formula & space group & system & functional & remark & ΔEf [eV/atom] & experiment \\
\hline
Lu3ScGa2Al2O12 & R3 & - & SevenNet-0 (machine-learned potential) & - & -3.02 & - \\
double perovskite caesium silver indium bromide & - & - & SevenNet-l3i5 (machine-learned potential) & - & -1.25 & - \\
Ga3Al5In2Sb10 & Pm, no. 6 & - & r2SCAN & doubtful: it includes the strain energy of another functional's geometry & -0.23 & - \\
Mg2SiGeN4 & Pc, no. 7 & - & PET-MAD-S 1.6 (machine-learned potential) & - & -1.08 & - \\
Al3Cu2Ir & Cmmm, no. 65 & - & optB88-vdW & doubtful: it includes the strain energy of another functional's geometry & -0.43 & - \\
Si5C & I-4m2 & - & PBEsol+D3(BJ) & doubtful: it includes the strain energy of another functional's geometry & 0.22 & - \\
Fe3Mn3Ge2 & Amm2, no. 38 & - & MACE-MPA-0 (machine-learned potential) & - & -0.10 & - \\
calcium magnesium silicide & Pnma, no. 62 & - & r²SCAN+D3(BJ) & doubtful: it includes the strain energy of another functional's geometry & -0.52 & - \\
MgAu2TiGe2 & R3m & - & PBE & doubtful: it includes the strain energy of another functional's geometry & -0.24 & - \\
InAgI2 & I4/mcm, no. 140 & - & WC & - & -0.44 & - \\
SnTiHf2O8 & Cm, no. 8 & - & RPBE & - & -2.74 & - \\
boron nitride & P-6m2, no. 187 & atomically thin sheet, 1 layer & LDA & - & -1.48 & - \\
Heusler Co2MnGa & Fm-3m & - & PBE & doubtful & -0.20 & formation enthalpy = -120 kJ/mol (powder, 298 K, high-temperature direct synthesis calorimetry) \\
Ti2GeO6 & C2 & - & PBEsol & - & -2.59 & - \\
Sn3Ge3Si2 & Fmm2 & - & PBEsol & - & 0.08 & - \\
Al2GaIn2ScN6 & Cm, no. 8 & - & PBEsol & - & -0.85 & - \\
WSiGe & Pmmn, no. 59 & - & PET-MAD-S 1.6 (machine-learned potential) & - & -0.07 & - \\
TiScN2 & Pmmn, no. 59 & - & AM05 & doubtful: it includes the strain energy of another functional's geometry & -1.90 & - \\
indium(II) telluride & P-6m2, no. 187 & - & PBE+D3(BJ) & - & -0.27 & InTe (I4/mcm): formation enthalpy = -71.2 kJ/mol (298.15 K, direct synthesis in a calorimetric bomb) \\
W2SiGe3 & Amm2, no. 38 & - & PBE & - & -0.02 & - \\
W2Mo3S3Se7 & Cm & sheet, 1 layer & r2SCAN & doubtful: it includes the strain energy of another functional's geometry & -0.77 & - \\
NaZnSb & P4/nmm & - & r²SCAN+D3(BJ) & doubtful: it includes the strain energy of another functional's geometry & -0.40 & - \\
In4GaSb2As3 & Cm & - & PBE & doubtful: it includes the strain energy of another functional's geometry & -0.18 & - \\
Au4Br3Cl & Imm2, no. 44 & - & r²SCAN+D3(BJ) & doubtful: it includes the strain energy of another functional's geometry & -0.24 & - \\
herzenbergite (stannous sulfide) & - & - & r2SCAN & doubtful: it includes the strain energy of another functional's geometry & -0.48 & formation enthalpy = -100 kJ/mol (298 K) \\
α-trisilicon tetranitride & P31c, no. 159 & - & PBE & doubtful: it includes the strain energy of another functional's geometry & -1.20 & formation enthalpy = -828.9 kJ/mol, or -1.227 eV/atom (α) \\
GeBiSbTe4 & R3m, no. 160 & - & optB88-vdW & doubtful: it includes the strain energy of another functional's geometry & -0.15 & - \\
Al3YN4 & Cm, no. 8 & - & PBEsol & - & -1.36 & - \\
Si5C7 & P1, no. 1 & - & LDA & - & 0.68 & - \\
In2SeS & P21/m, no. 11 & atomically thin sheet, 1 layer & LDA & doubtful: it includes the strain energy of another functional's geometry & -0.40 & - \\
PtCo2Fe & Pmmm, no. 47 & - & MACE-MPA-0 (machine-learned potential) & - & -0.04 & - \\
KNa3Ta2Nb2O12 & P-4m2 & - & PBEsol & doubtful: it includes the strain energy of another functional's geometry & -2.63 & - \\